formula, symmetry, lab value, functional, formation energy per atom [eV per atom]
2H-TaS2, P63/mmc, "formation enthalpy -354 kJ/mol (powder, Kubaschewski's thermochemical tables)", r2SCAN+rVV10, -1.21